According to DFT-r2SCAN, Ba3Al2Sb4 (Pnma, No. 62) (gap: own, wavelength: 589, thickness: 500) has a theoretical height of the onset of absorption above the band gap of 0.29 eV, a theoretical Kane energy of the transition across the least direct gap of 0.00 eV, a refractive index at 589 nm of 4.05 and a birefringence at 589 nm of 0.381.
At the an independent-particle absorption spectrum (r²SCAN, shifted to HSE06's gap) level, K2GeTe4 (P2_1/c, No. 14) (gap: HSE06, wavelength: 589, thickness: 500) shows a theoretical height of the onset of absorption above the band gap of 0.11 eV, a refractive index at 589 nm of 3.18 and a birefringence at 589 nm of 0.241.
At the an independent-particle absorption spectrum (r²SCAN, shifted to HSE06's gap) level, 2H-MoTe2 (P6_3/mmc, No. 194) shows a theoretical height of the onset of absorption above the band gap of 0.31 eV, a birefringence at 589 nm of 1.057 and a refractive index at 589 nm of 4.93. Measurements on MoTe2 (P63/mmc) find a size of the birefringence of 1.54 (roughly, negative, for light of 1,550 nm, by spectroscopic ellipsometry, on exfoliated multilayer flakes) and a refractive index of 4.84 (2H, at 1550 nm, in the basal plane, spectroscopic ellipsometry).
According to an independent-particle absorption spectrum (r²SCAN, shifted to HSE06's gap), KAlMo2O8 (P-3m1, No. 164) has a theoretical height of the onset of absorption above the band gap of 0.11 eV, a birefringence at 589 nm of 0.037 and a refractive index at 589 nm of 1.85.
At the DFT-r2SCAN level, Cu3TaTe4 (P-43m) (gap: own, wavelength: 589, thickness: 500) shows a theoretical height of the onset of absorption above the band gap of 0.59 eV, a theoretical Kane energy of the transition across the least direct gap of 0.00 eV, a refractive index at 589 nm of 3.56 and a birefringence at 589 nm of 0.000.
According to an independent-particle absorption spectrum (r²SCAN, shifted to HSE06's gap), TeO2 (P2_12_12_1, No. 19) has a theoretical height of the onset of absorption above the band gap of 0.10 eV, a birefringence at 589 nm of 0.115 and a refractive index at 589 nm of 2.32. In experiments on TeO2 (phase not stated), the refractive index is 2.26 (at 633 nm, circularly polarised light). In experiments on TeO2 (tellurite, Pbca), the size of the birefringence is 0.35 (single crystal, at 671 nm).
According to an independent-particle absorption spectrum (r²SCAN+rVV10, shifted to HSE06's gap), CaAlSiH (P3m1, No. 156) has a theoretical height of the onset of absorption above the band gap of 0.83 eV, a birefringence at 589 nm of 0.484 and a refractive index at 589 nm of 4.49.
According to an independent-particle absorption spectrum (r²SCAN, shifted to HSE06's gap), Ba2SeO5 (I4mm, No. 107) has a theoretical height of the onset of absorption above the band gap of 0.79 eV, a birefringence at 589 nm of 0.062 and a refractive index at 589 nm of 1.82.
According to an independent-particle absorption spectrum (r²SCAN, shifted to G0W0's gap), sphalerite-type CdSe (gap: G0W0, wavelength: 589, thickness: 50) has a theoretical height of the onset of absorption above the band gap of 0.02 eV, a refractive index at 589 nm of 2.68 and a birefringence at 589 nm of 0.000. As measured, CdSe (P63mc) has a refractive index of 2.42 (beyond 8 um). As measured, CdSe (wurtzite, P63mc) has a size of the birefringence of 0.019 (single crystal).
At the an independent-particle absorption spectrum (r²SCAN, shifted to HSE06's gap) level, Ba2TiOF6 (Cc, No. 9) (gap: own, wavelength: 589, thickness: 500) shows a theoretical height of the onset of absorption above the band gap of 0.09 eV, a refractive index at 589 nm of 1.65 and a birefringence at 589 nm of 0.147.
At the an independent-particle absorption spectrum (r²SCAN, shifted to r²SCAN+rVV10's gap) level, Sr5Sn2As6 (Pbam) shows a theoretical height of the onset of absorption above the band gap of 0.27 eV.
At the an independent-particle absorption spectrum (r²SCAN, shifted to HSE06's gap) level, chalcopyrite ZnSiAs2 (I-42d, No. 122) (gap: HSE06, wavelength: 589, thickness: 500) shows a theoretical height of the onset of absorption above the band gap of 0.58 eV, a refractive index at 589 nm of 3.69 and a birefringence at 589 nm of 0.081. In experiments on it, the refractive index is 3.1 (experimental value quoted from a compilation).
At the an independent-particle absorption spectrum (r²SCAN+rVV10, shifted to HSE06's gap) level, scheelite HfGeO4 (gap: HSE06, wavelength: 589, thickness: 500) shows a theoretical height of the onset of absorption above the band gap of 0.24 eV, a refractive index at 589 nm of 2.03 and a birefringence at 589 nm of 0.050.
At the r²SCAN+U level, NdCu3Ga4O12 (Im-3, No. 204) (remark: 4f levels left out) shows a theoretical height of the onset of absorption above the band gap of 0.04 eV, a birefringence at 589 nm of 0.000 and a refractive index at 589 nm of 2.99.
At the an independent-particle absorption spectrum (r²SCAN, shifted to HSE06's gap) level, Na2HgGeTe4 (I-42m) shows a theoretical height of the onset of absorption above the band gap of 0.13 eV, a birefringence at 589 nm of 1.484 and a refractive index at 589 nm of 3.78.
According to an independent-particle absorption spectrum (r²SCAN+rVV10, shifted to HSE06's gap), In3GaO6 (R3, No. 146) has a theoretical height of the onset of absorption above the band gap of 0.34 eV, a birefringence at 589 nm of 0.048 and a refractive index at 589 nm of 2.05.
At the an independent-particle absorption spectrum (r²SCAN+rVV10, shifted to HSE06's gap) level, BaCu2O2 (I4_1/amd, No. 141) shows a theoretical height of the onset of absorption above the band gap of 0.16 eV, a birefringence at 589 nm of 0.050 and a refractive index at 589 nm of 2.39.
According to an independent-particle absorption spectrum (r²SCAN, shifted to HSE06's gap), monoclinic InTaO4 has a theoretical height of the onset of absorption above the band gap of 0.21 eV, a birefringence at 589 nm of 0.068 and a refractive index at 589 nm of 2.10.
At the an independent-particle absorption spectrum (r²SCAN, shifted to HSE06's gap) level, stannite CuZn2GaSe4 (I-42m) (gap: HSE06, wavelength: 589, thickness: 500) shows a theoretical height of the onset of absorption above the band gap of 0.08 eV, a refractive index at 589 nm of 2.91 and a birefringence at 589 nm of 0.072.
According to an independent-particle absorption spectrum (r²SCAN, shifted to HSE06's gap), SiSe (Cmc2_1, No. 36) has a theoretical height of the onset of absorption above the band gap of 0.14 eV, a birefringence at 589 nm of 0.635 and a refractive index at 589 nm of 2.75.
At the an independent-particle absorption spectrum (r²SCAN, shifted to HSE06's gap) level, Hg3BeS4 (I-42m, No. 121) shows a theoretical height of the onset of absorption above the band gap of 0.04 eV.
At the an independent-particle absorption spectrum (r²SCAN, shifted to HSE06's gap) level, Ba2La2Se5 (Cmce) shows a theoretical height of the onset of absorption above the band gap of 0.09 eV, a birefringence at 589 nm of 0.104 and a refractive index at 589 nm of 2.75.
At the an independent-particle absorption spectrum (r²SCAN+rVV10, shifted to G0W0's gap) level, Mg3SeS2 (Cc, No. 9) shows a theoretical height of the onset of absorption above the band gap of 0.06 eV.
At the an independent-particle absorption spectrum (r²SCAN, shifted to G0W0's gap) level, NaSi2N3 (Cmc21) shows a theoretical height of the onset of absorption above the band gap of 0.77 eV, a birefringence at 589 nm of 0.051 and a refractive index at 589 nm of 1.90.